Relaxed structures from a DFT study of Hf on Ta's site in LiTaO3 (R3c)

They can include metastable forms and reference structures, such as a clean host or a free molecule. Learned potentials proposed many of the starting structures, and made any amorphous part.

A periodic cell (HfLi16O48Ta15, charge +1), relaxed in r2SCAN with forces of up to 0.39 eV/Å left:
80
Lattice="5.1374 -8.8982 0 -5.1374 -8.8982 0 -5.1374 -2.9661 -9.201" pbc="T T T"
Li -5.142 -11.821 -9.189
Li -0.069 -11.82 -9.117
Ta -5.149 -14.798 -8.504
Ta -2.588 -10.372 -8.473
Ta -5.132 -5.933 -8.49
Ta -7.738 -10.353 -8.445
O -4.113 -16.13 -7.551
O -4.492 -13.273 -7.564
O -4.233 -19.42 -7.464
O -1.626 -15.073 -7.505
O -6.755 -15.043 -7.496
O -6.719 -11.707 -7.537
O -1.574 -11.674 -7.513
O -4.231 -10.567 -7.513
O -7.039 -8.861 -7.473
O -1.905 -8.845 -7.535
O -4.108 -7.261 -7.547
O -4.428 -4.442 -7.518
Li -5.139 -17.687 -7.043
Li -2.555 -13.33 -7.006
Li -5.105 -8.895 -6.87
Li -2.53 -4.464 -6.832
Ta -2.598 -16.384 -6.207
Hf 0.018 -11.987 -6.193
Ta -5.172 -11.861 -6.203
Ta -2.584 -7.425 -6.198
O -1.052 -13.405 -5.303
O -3.511 -12.111 -5.257
O -3.645 -8.721 -5.266
O -3.66 -17.699 -5.247
O -3.323 -14.859 -5.196
O -6.125 -13.206 -5.245
O -5.781 -10.345 -5.201
O -0.95 -7.816 -5.222
O -6.125 -7.627 -5.173
O -3.158 -5.903 -5.204
O -3.422 -3.161 -5.157
Li -2.868 -10.381 -4.628
Li -5.091 -5.962 -4.568
Li -0.114 -5.957 -4.57
O -1.003 -10.811 -4.543
Li 2.562 -10.391 -4.548
Ta -2.587 -13.484 -4.078
Ta -5.163 -8.873 -3.88
Ta -2.55 -4.39 -3.883
Ta 0.01 -8.85 -3.778
O -1.566 -11.597 -3.383
O -4.057 -10.212 -2.98
O -1.473 -5.751 -2.967
O -1.633 -17.989 -2.889
O -1.558 -14.603 -2.9
O 0.972 -13.564 -2.895
O -4.115 -13.502 -2.882
O 1.045 -10.196 -2.893
O -4.494 -7.353 -2.925
O 0.692 -7.36 -2.893
O -1.867 -2.907 -2.878
O -1.625 -8.96 -2.78
Li -5.065 -11.845 -2.295
Li -2.549 -7.265 -2.269
Li 0.13 -11.858 -2.243
Li 2.602 -7.382 -2.183
Ta -0.006 -14.815 -1.578
Ta 2.596 -10.373 -1.561
Ta -2.597 -10.249 -1.565
Ta -0.001 -5.877 -1.567
O -3.544 -11.685 -0.696
O -0.943 -10.596 -0.655
O -1.015 -16.135 -0.629
O -0.647 -13.268 -0.645
O 1.569 -11.695 -0.629
O -3.279 -8.842 -0.563
O 1.93 -8.84 -0.61
O -1.026 -7.196 -0.607
O -3.499 -6.135 -0.595
O 1.645 -6.129 -0.617
O -0.656 -4.367 -0.623
O -0.903 -1.652 -0.57
Li -2.566 -13.339 -0.006
Li 2.552 -13.314 0

A periodic cell (HfLi38O114Ta37, charge +1), relaxed in r2SCAN:
190
Lattice="7.706 10.3812 4.6005 12.8434 -1.483 -4.6005 -5.1374 11.8642 -4.6005" pbc="T T T"
Li 7.666 10.39 -9.17
O 8.406 8.901 -7.539
O 6.123 10.549 -7.528
O 8.596 11.712 -7.474
Li 5.138 8.895 -6.993
Li 7.711 13.445 -7.045
Li 10.31 8.891 -6.843
Ta 10.272 5.954 -6.16
Hf 7.73 10.254 -6.208
Ta 2.535 10.373 -6.203
Ta 10.251 14.799 -6.173
O 6.667 8.833 -5.306
O 4.2 10.134 -5.26
O 4.092 13.512 -5.262
O 12.211 3.025 -5.223
O 9.281 4.621 -5.211
O 6.777 5.715 -5.226
O 11.933 5.739 -5.219
O 4.422 7.403 -5.233
O 9.645 7.472 -5.209
O 11.881 9.047 -5.214
O 1.549 9.051 -5.232
O -0.93 10.187 -5.213
O 9.429 10.181 -5.171
O 1.929 11.897 -5.208
O 12.199 11.905 -5.216
O 9.185 13.449 -5.239
O 6.771 14.453 -5.233
O 11.897 14.602 -5.211
O 9.61 16.327 -5.209
O 11.833 17.956 -5.235
Li 10.286 2.969 -4.575
Li 2.519 7.409 -4.561
Li 7.741 7.375 -4.56
Li 12.87 7.422 -4.56
O 6.714 11.435 -4.561
Li -0.012 11.877 -4.561
Li 4.844 11.85 -4.638
Li 7.681 16.291 -4.584
Li 12.832 16.305 -4.599
Li 10.266 11.851 -4.547
Ta 5.134 8.756 -4.078
Ta 10.262 -0.011 -3.884
Ta 7.698 4.447 -3.878
Ta 12.86 4.479 -3.898
Ta 0.003 8.924 -3.868
Ta 10.284 8.942 -3.874
Ta 12.835 13.312 -3.897
Ta 2.547 13.373 -3.889
Ta 10.262 17.79 -3.894
Ta 15.416 17.77 -3.897
Ta -2.608 13.334 -3.846
Ta 7.722 13.393 -3.786
O 6.154 10.649 -3.4
O 3.649 12.028 -2.987
O 8.615 -0.203 -2.922
O 5.787 1.529 -2.899
O 10.929 1.521 -2.93
O 3.576 3.135 -2.909
O 8.721 3.124 -2.929
O 13.871 3.147 -2.942
O 6.062 4.242 -2.914
O 11.227 4.233 -2.904
O 3.232 6.001 -2.935
O 8.339 5.985 -2.922
O 13.508 5.993 -2.93
O 1.029 7.601 -2.934
O 6.138 7.631 -2.899
O 11.311 7.581 -2.925
O -1.638 8.7 -2.911
O 3.569 8.729 -2.916
O 8.658 8.685 -2.899
O 13.811 8.702 -2.925
O 0.666 10.448 -2.926
O 10.955 10.44 -2.883
O 16.077 10.444 -2.938
O -1.562 12.026 -2.912
O 13.855 12.02 -2.925
O 8.745 12.051 -2.888
O 0.928 13.147 -2.914
O 11.206 13.152 -2.91
O 16.343 13.161 -2.911
O -1.935 14.867 -2.905
O 3.228 14.874 -2.917
O 8.383 14.889 -2.901
O 13.507 14.864 -2.935
O 1.012 16.469 -2.919
O 6.171 16.481 -2.931
O 11.283 16.462 -2.938
O 16.426 16.46 -2.924
O 3.505 17.578 -2.926
O 8.631 17.591 -2.908
O 13.761 17.567 -2.943
O 10.909 19.322 -2.94
O 6.078 13.284 -2.808
Li 7.724 1.482 -2.267
Li 10.287 5.942 -2.279
Li 15.423 5.932 -2.275
Li 0.03 5.956 -2.258
Li 2.632 10.395 -2.295
Li 12.872 10.377 -2.254
Li -0.007 14.832 -2.266
Li 15.43 14.825 -2.259
Li 7.695 19.283 -2.266
Li 5.151 5.94 -2.248
Li 7.826 10.387 -2.243
Li 10.293 14.836 -2.241
Li 5.141 14.933 -2.248
Ta 0.002 2.971 -1.576
Ta 5.119 2.961 -1.565
Ta 10.264 2.957 -1.602
Ta 2.605 7.444 -1.596
Ta 7.708 7.421 -1.575
Ta 12.838 7.426 -1.593
Ta 17.984 7.411 -1.588
Ta 0.013 11.851 -1.574
Ta 10.303 11.875 -1.555
Ta 15.422 11.86 -1.575
Ta 5.125 12.002 -1.568
Ta 12.863 16.237 -1.643
Ta 2.571 16.307 -1.584
Ta 7.7 16.356 -1.551
Ta 5.13 20.774 -1.573
O 4.183 10.561 -0.703
O 6.78 11.65 -0.666
O 1.905 0.045 -0.601
O 4.119 1.654 -0.604
O 1.642 2.757 -0.612
O 6.782 2.767 -0.602
O 4.493 4.502 -0.613
O 9.668 4.483 -0.618
O 1.584 6.125 -0.631
O 6.707 6.1 -0.613
O 11.852 6.097 -0.624
O 4.229 7.209 -0.611
O 9.357 7.204 -0.615
O 14.495 7.191 -0.631
O 17.333 8.946 -0.632
O 1.951 8.972 -0.642
O 7.064 8.972 -0.643
O 12.213 8.959 -0.623
O 14.418 10.545 -0.615
O 19.54 10.55 -0.631
O 9.287 10.552 -0.615
O 1.675 11.681 -0.634
O 11.949 11.681 -0.597
O 17.065 11.665 -0.627
O 4.456 13.413 -0.586
O 9.643 13.408 -0.607
O 14.775 13.396 -0.621
O 1.565 14.99 -0.623
O 6.701 15.014 -0.611
O 11.846 14.979 -0.631
O 4.223 16.11 -0.618
O 9.351 16.111 -0.612
O 1.924 17.839 -0.633
O 7.045 17.865 -0.611
O 4.129 19.429 -0.641
O 1.643 20.557 -0.609
Li 2.568 4.458 0.035
Li 7.721 4.462 0.032
Li 5.149 8.906 0.006
Li 10.283 8.901 0.035
Li 15.407 8.884 0.014
Li 7.71 13.357 0.034
Li 5.133 17.811 0.043
Li 2.55 13.363 0.067
Li 12.86 13.354 0.057
Ta 5.134 5.929 0.733
Ta 10.288 5.947 0.718
Ta 2.594 10.393 0.698
Ta 7.704 10.392 0.717
Ta 12.84 10.393 0.727
Ta 10.276 14.839 0.731
Ta 5.153 14.88 0.76
O 3.597 9.068 1.65
O 3.499 5.705 1.711
O 5.793 7.461 1.684
O 10.921 7.474 1.68
O 13.836 9.049 1.674
O 8.706 9.071 1.675
O 6.065 10.184 1.677
O 11.195 10.183 1.688
O 8.347 11.93 1.662
O 6.143 13.521 1.671
O 8.638 14.639 1.689
O 5.813 16.384 1.694
Li 7.718 7.411 2.32
Li 5.147 11.872 2.333
Li 10.269 11.874 2.348

A periodic cell (HfLi16O48Ta15, charge +1), relaxed in HSE06 with forces of up to 0.19 eV/Å left:
80
Lattice="5.1374 -8.8982 0 -5.1374 -8.8982 0 -5.1374 -2.9661 -9.201" pbc="T T T"
Li -5.142 -11.821 -9.196
Li -0.071 -11.822 -9.14
Ta -5.151 -14.799 -8.502
Ta -2.59 -10.371 -8.475
Ta -5.134 -5.936 -8.487
Ta -7.742 -10.358 -8.45
O -4.51 -13.276 -7.56
O -4.224 -19.417 -7.469
O -4.109 -16.116 -7.543
O -6.744 -15.058 -7.491
O -1.617 -15.084 -7.505
O -6.716 -11.686 -7.528
O -1.578 -11.669 -7.519
O -4.22 -10.577 -7.511
O -7.055 -8.861 -7.474
O -1.918 -8.853 -7.523
O -4.105 -7.249 -7.541
O -4.434 -4.442 -7.524
Li -5.141 -17.684 -7.057
Li -2.56 -13.335 -7.026
Li -5.104 -8.901 -6.879
Li -2.527 -4.471 -6.845
Ta -2.598 -16.395 -6.203
Hf 0.013 -11.987 -6.199
Ta -5.17 -11.863 -6.199
Ta -2.587 -7.426 -6.193
O -1.057 -13.405 -5.299
O -3.516 -12.121 -5.253
O -3.644 -8.712 -5.257
O -3.663 -17.687 -5.245
O -3.31 -14.861 -5.19
O -6.127 -13.195 -5.24
O -5.761 -10.35 -5.195
O -0.957 -7.824 -5.217
O -6.133 -7.641 -5.174
O -3.145 -5.909 -5.202
O -3.423 -3.17 -5.153
Li -2.873 -10.391 -4.645
Li 2.561 -10.392 -4.558
Li -5.095 -5.966 -4.575
Li -0.114 -5.956 -4.581
O -1.011 -10.813 -4.522
Ta -2.587 -13.49 -4.071
Ta -5.162 -8.869 -3.876
Ta -2.553 -4.39 -3.881
Ta 0.005 -8.845 -3.766
O -1.564 -11.584 -3.394
O -4.052 -10.196 -2.973
O -1.471 -5.741 -2.958
O -1.619 -18.003 -2.886
O -1.555 -14.588 -2.895
O 0.981 -13.574 -2.894
O -4.111 -13.511 -2.881
O 1.049 -10.18 -2.89
O -4.51 -7.352 -2.925
O 0.68 -7.362 -2.893
O -1.886 -2.911 -2.873
O -1.612 -8.961 -2.766
Li 0.126 -11.856 -2.259
Li -5.061 -11.849 -2.31
Li -2.549 -7.267 -2.282
Li 2.602 -7.383 -2.195
Ta -0.009 -14.815 -1.58
Ta 2.596 -10.369 -1.556
Ta -2.598 -10.246 -1.554
Ta 0.003 -5.88 -1.571
O -3.546 -11.672 -0.695
O -1.015 -16.117 -0.625
O -0.629 -13.271 -0.639
O 1.565 -11.678 -0.623
O -0.954 -10.604 -0.647
O -3.264 -8.844 -0.562
O 1.945 -8.838 -0.611
O -1.025 -7.178 -0.602
O -3.504 -6.141 -0.598
O 1.638 -6.136 -0.612
O -0.635 -4.367 -0.621
O -0.917 -1.666 -0.566
Li -2.566 -13.34 -0.02
Li 2.554 -13.31 -0.014

A periodic cell (HfLi16O48Ta15, charge +1), relaxed in DD-RSH-CAM:
80
Lattice="5.1374 -8.8982 0 -5.1374 -8.8982 0 -5.1374 -2.9661 -9.201" pbc="T T T"
Li -5.139 -11.818 -9.2
Li -0.077 -11.823 -9.151
Ta -5.15 -14.802 -8.503
Ta -2.589 -10.368 -8.476
Ta -5.138 -5.943 -8.488
Ta -7.741 -10.353 -8.449
O -4.528 -13.279 -7.558
O -4.208 -19.426 -7.471
O -4.104 -16.103 -7.538
O -6.732 -15.075 -7.488
O -1.607 -15.096 -7.503
O -6.708 -11.668 -7.524
O -1.577 -11.657 -7.526
O -4.209 -10.591 -7.508
O -7.073 -8.861 -7.469
O -1.931 -8.857 -7.52
O -4.097 -7.234 -7.538
O -4.451 -4.45 -7.524
Li -5.14 -17.683 -7.073
Li -2.561 -13.333 -7.041
Li -5.1 -8.904 -6.887
Li -2.526 -4.474 -6.852
Ta -2.599 -16.396 -6.205
Hf 0.006 -11.986 -6.202
Ta -5.167 -11.863 -6.2
Ta -2.584 -7.431 -6.194
O -1.065 -13.398 -5.294
O -3.648 -8.701 -5.256
O -3.668 -17.667 -5.239
O -3.291 -14.863 -5.183
O -6.135 -13.178 -5.239
O -3.525 -12.134 -5.249
O -5.741 -10.354 -5.193
O -0.968 -7.836 -5.208
O -6.144 -7.658 -5.171
O -3.127 -5.915 -5.2
O -3.435 -3.186 -5.142
Li -2.875 -10.398 -4.649
Li 2.556 -10.396 -4.567
Li -5.097 -5.966 -4.585
Li -0.113 -5.944 -4.585
O -1.019 -10.813 -4.511
Ta -2.585 -13.486 -4.07
Ta -5.159 -8.872 -3.881
Ta -2.553 -4.393 -3.881
Ta 0 -8.844 -3.763
O -1.566 -11.578 -3.404
O -4.039 -10.179 -2.969
O -1.463 -5.727 -2.954
O -1.602 -18.022 -2.881
O -1.548 -14.57 -2.894
O 0.994 -13.588 -2.89
O -4.1 -13.524 -2.877
O 1.052 -10.164 -2.89
O -4.53 -7.355 -2.925
O 0.662 -7.364 -2.888
O -1.905 -2.915 -2.871
O -1.6 -8.967 -2.75
Li -5.056 -11.852 -2.318
Li 0.127 -11.853 -2.275
Li -2.545 -7.263 -2.29
Li 2.602 -7.384 -2.198
Ta -0.008 -14.811 -1.583
Ta 2.596 -10.371 -1.56
Ta 0.004 -5.878 -1.571
Ta -2.6 -10.24 -1.548
O -3.556 -11.652 -0.692
O -1.022 -16.102 -0.627
O -0.611 -13.275 -0.633
O 1.556 -11.662 -0.623
O -0.967 -10.619 -0.64
O -3.25 -8.844 -0.553
O 1.963 -8.839 -0.612
O -1.03 -7.159 -0.598
O -3.515 -6.155 -0.597
O 1.629 -6.15 -0.609
O -0.616 -4.37 -0.619
O -0.932 -1.681 -0.561
Li -2.568 -13.34 -0.032
Li 2.551 -13.306 -0.024
